{"compound": "monoclinic Fe3Se4", "space_group": "C2/m", "system": "spins ferromagnetic", "method": "DFT-PBE", "magnetization M [μB/atom]": 0.6, "experimental value": "Fe3Se4 (C2/m): saturation moment per atom 0.1671 μB (powder, experimental value quoted from Tewari 2020)"}
{"compound": "In3Se2S", "space_group": "Cm, #8", "method": "PBE+D3(BJ)", "formation enthalpy [eV/atom]": -0.5}
{"compound": "cubic perovskite strontium hafnate", "method": "SevenNet-l3i5+D3(BJ) (machine-learned potential)", "formation enthalpy [eV/atom]": -3.5, "experimental value": "SrHfO3 (Pnma): formation enthalpy -1784 kJ/mol (298 K, Kubaschewski's thermochemical tables)"}
{"compound": "Ga2AlInAsBi3", "space_group": "Cm", "system": "+2% uniaxial strain along [010]", "method": "PET-OMat-S (machine-learned potential)", "V/N [Å³/atom]": 33}